DFT results

ordered PbZr0.5Ti0.5O3 (I4mm) by DFT-PBE → E_f -2.4 eV per atom
KBaAu2Al2 (Cm) by DFT-PBE → E_f -0.4 eV per atom
In5PAs4 (I-4m2) by DFT (LDA) → E_f -0.2 eV per atom
InAlTe2 (R-3m) by DFT-PBEsol (remark: doubtful: it includes the strain energy of another functional's geometry) → E_f -0.3 eV per atom
ordered InP0.75As0.25 (I-42m) by DFT-PBEsol → E_f -0.2 eV per atom
Mo3Ga (Cmmm) by DFT-r2SCAN → E_f 0.0 eV per atom; vs lab value: Mo3Ga (Pm-3n): formation enthalpy -66.4 kJ/mol, or -0.172 eV/atom (powder, high-temperature direct synthesis calorimetry)
MgSb2TiS6 (R3) by DFT-PBEsol → E_f -0.8 eV per atom
GaVTe4 (P2/m) by MACE-MPA-0 (machine-learned potential) (remark: doubtful: it includes the strain energy of another functional's geometry) → E_f -0.2 eV per atom
Rb5Sr2As3 (I4/mmm) by DFT (LDA) (remark: doubtful: it includes the strain energy of another functional's geometry) → E_f -0.6 eV per atom
MoP (molybdenum monophosphide) (P63/mmc) by rev-vdW-DF2 (remark: doubtful: it includes the strain energy of another functional's geometry) → E_f -0.6 eV per atom
ordered Ba0.5Sr0.5Mg2P2 (P-3m1) by PET-MAD-S 1.6 (machine-learned potential) → E_f -1.2 eV per atom
MnPbSTe (R3m) by DFT-PBE (remark: not the ground state; doubtful: it includes the strain energy of another functional's geometry) → E_f -0.3 eV per atom
W2NbCrN4 (P3m1) by PET-OMat-S (machine-learned potential) → E_f -0.5 eV per atom
Li2NbSbO6 (R-3) by DFT-PBE → E_f -2.1 eV per atom
ordered Sn0.25Ge0.125Si0.625 (Cm) by LAK (remark: doubtful: it includes the strain energy of another functional's geometry) → E_f 0.2 eV per atom
Ru3Al2 (P-6m2) by DFT-PBEsol → E_f 0.0 eV per atom
Rb4CuVF8 (P4/mmm) by PBE+U → E_f -2.8 eV per atom
TiTa (Cmmm) by r2SCAN+SOC → E_f 0.1 eV per atom
SrGeSe3 (R32) by DFT-r2SCAN → E_f -0.8 eV per atom
ordered Sc0.375In0.25Al0.375N (C2/m) by DFT-PBEsol → E_f -1.1 eV per atom
BiScO3 (R3m) by TPSS (remark: doubtful: it includes the strain energy of another functional's geometry) → E_f -2.4 eV per atom
In2GaSb3 (P3m1) by MACE-MPA-0 (machine-learned potential) → E_f -0.1 eV per atom
D03 Fe3Ga (Fm-3m) by DFT (LDA) (remark: doubtful: it includes the strain energy of another functional's geometry) → E_f -0.1 eV per atom
TiMoS4 (P-6m2) by optB88-vdW (remark: doubtful: it includes the strain energy of another functional's geometry) → E_f -1.2 eV per atom